Calculated properties

BaMnFe₃ScO₈ (P3) by r2SCAN+U -> volume per atom 13.1 A^3/atom
hafnium titanium oxide Hf₂TiO₅ (Amm2) by r2SCAN+U -> volume per atom 13.6 A^3/atom
Mg₂(CH₂O₂N)(BO₃) (C2) by r2SCAN+rVV10 -> volume per atom 10.9 A^3/atom
SiO2 (I-42d) by r²SCAN -> volume per atom 14.9 A^3/atom [experiment: SiO2 (P3221): volume 12.57 Å³/atom (diffraction)]
platinum gold chromium oxide PtAu₂CrO₆ (P2/m) by r2SCAN+U -> volume per atom 11.7 A^3/atom
LiMnSiO₄ (Pc) by HSE06 -> volume per atom 12.4 A^3/atom
MoFe3Au3ZnSn (P3m1) by r²SCAN -> volume per atom 15.6 A^3/atom
TaRu16Si15 (Fm-3m) by r²SCAN -> volume per atom 12.6 A^3/atom